Simulation summary

rVV10 gives Ge$_4$SSe$_3$ (P2$_1$, no. 4) a calculated maximum gap around the Fermi energy of 0.981 eV and a calculated gap between the highest occupied and lowest unoccupied levels of 0.981 eV. In experiments on GeS0.25Se0.75 (alloy, Pnma), the band gap is 1.27 eV (nanostructure, diffuse reflectance). RS-DDH predicts that PbTi$_3$O$_7$ (P2$_1$/m, no. 11) has a calculated maximum gap around the Fermi energy of 3.463 eV and a calculated gap between the highest occupied and lowest unoccupied levels of 3.463 eV. HSE06 hybrid DFT predicts that N substituting for As (site 2 of 5) in In2Ga2BAs5 (Cm) (1 in 15) has a calculated maximum gap around the Fermi energy of 0.518 eV and a calculated gap between the highest occupied and lowest unoccupied levels of 0.518 eV. HSE06 hybrid DFT gives $\mathrm{Sc_{Lu}}$ (site 2 of 3) in La$_2$YLu$_3$O$_9$ (P3m1, no. 156) (1 in 9) a calculated maximum gap around the Fermi energy of 5.457 eV and a calculated gap between the highest occupied and lowest unoccupied levels of 5.457 eV. HSE06 hybrid DFT predicts that $\mathrm{V_{As}}^{0}$ (site 4 of 7) in Ga$_8$As$_7$Sb (Pm, no. 6) (32-atom cell) has a calculated maximum gap around the Fermi energy of 0.300 eV and a calculated gap between the highest occupied and lowest unoccupied levels of 0.000 eV. r²SCAN0 predicts that a neutral O vacancy in Na2SO3 (P-3) (36-atom cell) has a calculated maximum gap around the Fermi energy of 5.194 eV and a calculated gap between the highest occupied and lowest unoccupied levels of 5.194 eV. r2SCAN meta-GGA gives Na$_7$PbLi$_8$S$_8$ (Cm, no. 8) (far pair) a calculated maximum gap around the Fermi energy of 2.054 eV and a calculated gap between the highest occupied and lowest unoccupied levels of 0.783 eV. HSE06 hybrid DFT predicts that Sn substituting for Cd in CdSiP2 (I-42d) (1 in 8) has a calculated maximum gap around the Fermi energy of 0.720 eV, a calculated gap between the highest occupied and lowest unoccupied levels of 0.000 eV, a net μ$_{spin}$ per cell of 0.000 μB and a largest local magnetic moment (spin contribution) of 0.000 μB. In the lab, undoped CdSiP2 (chalcopyrite, I-42d) shows a band gap of 2.34 eV (single crystal, 300 K, optical absorption edge).